LAK on r²SCAN geometries predicts that an O atom (bonded to 1 In, 1 Ga and 1 Zn; 2.73 Å from the defect) at interstitial H (charge -1; as H on metal; nearest metals Zn at 1.6 Å, In at 2.0 Å, Zn at 2.5 Å, Zn at 2.5 Å and Ga at 3.0 Å) in InGaZnO4 in the amorphous state (remark: such values missed their lab check; a learned potential made the glass; usually not the lowest form at this charge; the sign means little, as η is near 1) has a nuclear quadrupole coupling constant C_Q of ¹⁷O of -4.31 MHz.
r²SCAN-D4//ωB97X-D3(BJ) predicts that gaseous Ni(CO)2(PH3) (name: dicarbonyl(phosphine)nickel) (remark: not checked against measurements) has an adiabatic electron affinity EA_ad of 0.90 eV and a first VDE of the corresponding monoanion of 0.92 eV.
PBE0-D3(BJ)//ωB97X-D3(BJ) gives the gas-phase dissociative ionization e⁻ + HfCl4(NMe3) → HfCl3(NMe3) + Cl⁺ + 2 e⁻ (remark: not checked against measurements) a thermochemical threshold at 0 K of 18.03 eV.
As measured, Pd13Tl9 (P-3m1) has a = 8.958, c = 5.623 Å (diffraction). r2SCAN predicts that Pd13Tl9 (#164) has a unit cell dimension a of 9.073 angstrom and a c lattice constant of 5.696 angstrom.